monoclinic indium aluminum chloride (InAlCl6) (space group C2), +1.5% uniaxial strain along [100], other dimensions held
functional: DD-PBE0
calculated smallest direct gap: 6.687 eV
median energy of the optical transitions: 12.52 eV

orthorhombic sodium aluminum fluoride (Na2AlF5) (space group Immm), on the lattice of Ag2AlF5
functional: DFT-HSE06
calculated smallest direct gap: 8.701 eV

orthorhombic indium gallium sulfide (InGaS3) (space group Cmc2_1), -1% uniaxial strain along [001]
functional: HSE06+D3(BJ)
calculated smallest direct gap: 3.044 eV
experiment: unstrained InGaS3 (P61): band gap 2.73 eV (imaging spectroscopic ellipsometry)

monoclinic Au5 Cl2 P1 S4 (space group Cm)
functional: DFT-HSE06
calculated smallest direct gap: 2.417 eV